Compound, Symmetry, System, Method, Remark, Result
ScCo3B, Pm-3m, -, DFT-r2SCAN, the magnetic order is undecided, magnetic moment 0.22 μB per atom
Nb₆InSe₂S₆, P-3, -, r2SCAN+rVV10, -, volume 19.0 Å³ per atom
SrPtN, P42/mmc, -, r2SCAN+rVV10, -, formation energy -0.84 eV per atom
PtCdO₃, Cmcm, temperature: 300, "Boltzmann equation in PET-MAD, on a structure that the potential relaxed and DFT didn't", -, "mean lattice thermal conductivity at 300 K by the Boltzmann equation in a learned potential 14.47 W/(m K); lattice thermal conductivity in its best direction at 300 K by the Boltzmann equation in a learned potential 25.55 W/(m K); lattice thermal conductivity in its worst direction at 300 K by the Boltzmann equation in a learned potential 4.80 W/(m K); ratio of the best direction's lattice thermal conductivity to the worst's at 300 K by the Boltzmann equation in a learned potential 5.33; mean lattice thermal conductivity with one isotope of each element at 300 K by the Boltzmann equation in a learned potential 14.75 W/(m K); mean width of the phonons, as a share of their frequency, at 300 K by the Boltzmann equation in a learned potential 1.0 %"
Cu₂YbLiP₂, P-3m1, -, "the Hubbard-I limit (on PBEsol, with multiplets scaled to measurement)", -, "f ion's valence in the Hubbard-I limit 3; energy to bring an electron from the filled bands into the f shell, in the Hubbard-I limit 0.6 eV"
K2Cd2SnSb, P4mm, -, DFT-r2SCAN, -, density 4.70 g/cm³; energy above competing phases 26 meV/atom; cohesive energy 1.98 eV/atom; states at Fermi level 0.18 per eV per atom
LiRh2B2, I41/amd, -, DFT-r2SCAN, -, density 7.15 g/cm³; cohesive energy 5.24 eV/atom; states at Fermi level 0.339 per eV per atom
cubic antiperovskite Ca₃PN, -, -, DFT-HSE06, -, "complexity factor of the electrons in HSE06 2.2; density-of-states mass of the electrons in HSE06 0.64 mₑ; electron mass in HSE06, in the lightest direction 0.38 mₑ; electron mass in HSE06, in the heaviest direction 0.38 mₑ; least vertical distance from the electrons' band to the next, near its edge, in HSE06 0.00 eV; assured complexity factor of the electrons in HSE06 2.2"